Computed values

We ran r2SCAN meta-GGA on Bi2TaPO8 [Cm, monoclinic] and found that its calculated energy band gap is 3.19 eV.
We ran B3LYP on ordered Ta0.5Nb0.5AsP [Cm, monoclinic] (remark: doubtful: the step to a band edge, which was taken from another method's bands, may not hold here) and found that its calculated energy band gap is 0.47 eV.
We ran PBE0 on ordered Sn0.1Si0.9 [I-4m2, tetragonal] (under uniaxial strain of +0.5% in the [001] direction) and found that its calculated energy band gap is 1.52 eV.
We ran GLLB-SC on ordered ZrBr2.5Cl1.5 [P1, triclinic] (biaxially strained by +1.2% in the (010) plane) and found that its calculated energy band gap is 4.79 eV.
We ran DFT (PBEsol) on cubic GeTe [Fm-3m, cubic] and found that its calculated energy band gap is 0.36 eV. Measurements on GeTe (R3m) find an optical gap of 0.5 eV.
When Sr2HfNbO6 [P4/mmm, tetragonal] (at 9 GPa) is calculated with r2SCAN meta-GGA, the calculated energy band gap is 0.00 eV.
We ran B3LYP on In3Sb2As [P3m1, trigonal] (+0.75% shear, axes [0001] and [11-20]) (remark: doubtful: the run may have ended in a false, metastable or unconverged electronic or spin state) and found that its calculated energy band gap is 0.50 eV.
We ran GW (G0W0@PBE) on LaScO3 [P3m1, trigonal] and found that its calculated energy band gap is 5.36 eV. In experiments on LaScO3 (Pnma), the band gap is 6.0 eV (onset of optical conductivity).